DFT (PBE) predicts that yttrium scandium indium oxide (YScIn2O6) in R3 has a V/N of 13 A^3/atom.
When MoO3 (Pnma) is measured, the volume is 12.69 Å³/atom (diffraction). SevenNet-0 (machine-learned potential) predicts that molybdenum oxide (MoO3) in P4/nmm has a V/N of 15 A^3/atom.
PET-OMat-S (machine-learned potential) gives Pt2SSeTe2 in P3m1 a V/N of 23 A^3/atom.
When RbCl (Fm-3m) is measured, the volume is 35.63 Å³/atom (diffraction). PBEsol+D3 predicts that CsCl-type RbCl has a V/N of 29 A^3/atom.
r2SCAN meta-GGA predicts that Pd3Pt3Si2Ge in Pm has a V/N of 15 A^3/atom.
PET-MAD-S 1.6 (machine-learned potential) gives PbSi5GeC5 in Cm a V/N of 13 A^3/atom.
PBE+D3(BJ) predicts that MnBi2Se2Te2 in R3m has a V/N of 28 A^3/atom.
PET-OMAD-S (machine-learned potential) predicts that InGa3PBiSb2 in Cm has a V/N of 28 A^3/atom.
DFT (PBEsol) gives indium gallium phosphide (In2GaP3) in Cmc2_1 a V/N of 24 A^3/atom.
DFT (PBEsol) predicts that BaSr2CdGe4Si in Cm has a V/N of 25 A^3/atom.
Measurements on SrFe2As2 (I4/mmm) find a volume of 19.04 Å³/atom (diffraction). SevenNet-0 (machine-learned potential) gives strontium iron arsenide (SrFe2As2) in I4/mmm a V/N of 18 A^3/atom.
In experiments on Sb2SeTe2 (R-3m), the volume is 30.32 Å³/atom (302 K, diffraction). PET-MAD-S 1.6+D3(BJ) (machine-learned potential) gives Sb2SeTe2 in R3m a V/N of 31 A^3/atom.
r2SCAN meta-GGA predicts that Sn3CGe2 in P3m1 has a V/N of 24 A^3/atom.
r2SCAN meta-GGA gives indium aluminum nitride (InAl5N6) in Cm a V/N of 11 A^3/atom.
PBE+D3(BJ) gives Sb4Se3SI4 in Pm a V/N of 30 A^3/atom.
DFT (PBE) predicts that palladium platinum telluride (PdPtTe4) in C2/m has a V/N of 26 A^3/atom.
DFT (PBEsol) gives calcium lead fluoride (CaPbF4) in P2_1/m a V/N of 14 A^3/atom.
PBE+D3(BJ) predicts that InGaSeTe in R3m has a V/N of 29 A^3/atom.
PET-MAD-S 1.6 (machine-learned potential) predicts that NbMo5 intermetallic in P2/m has a V/N of 16 A^3/atom.
Experimentally, NbN (P-6m2) has a volume of 10.44 Å³/atom (diffraction). r2SCAN+D3(BJ)-ATM+SOC gives WC-type NbN in P-6m2 a V/N of 11 A^3/atom.
Measurements on NaO (P-62m) find a volume of 12.48 Å³/atom (diffraction). DFT (PBE) gives sodium oxide (NaO) in P-62m a V/N of 13 A^3/atom.
DFT (PBE) gives Al2AsP in P-4m2 a V/N of 22 A^3/atom.
DFT (PBEsol) gives Rh2CuAl in Pmm2 a V/N of 13 A^3/atom.
PET-OMAD-S (machine-learned potential) predicts that Ta3In5 in Im-3m has a V/N of 20 A^3/atom.
DFT (PBEsol) predicts that zirconium gallium telluride (Zr6GaTe2) in P-62m has a V/N of 21 A^3/atom.
DFT (PBE) predicts that magnesium cadmium sulfide (Mg4CdS5) in R3m has a V/N of 24 A^3/atom.
As measured, Co (Fm-3m) has a volume of 11.17 Å³/atom (diffraction). DFT-LDA gives fcc Co a V/N of 10 A^3/atom.
Experimentally, Ge (Fd-3m) has a volume of 22.64 Å³/atom (298 K, diffraction). DFT-LDA predicts that 4H-Ge has a V/N of 22 A^3/atom.
DFT (PBEsol) gives magnesium gallium oxide (MgGa2O4) in R3m a V/N of 10 A^3/atom.
In the lab, MoO2 (P42/mnm) shows a volume of 11.02 Å³/atom (diffraction). CHGNet 0.3.0 (machine-learned potential) predicts that rutile MoO2 has a V/N of 12 A^3/atom.
CHGNet 0.3.0 (machine-learned potential) gives CoNiAs2 in Pnnm a V/N of 14 A^3/atom.
r2SCAN meta-GGA gives PtCu3 intermetallic in Pm-3m a V/N of 13 A^3/atom.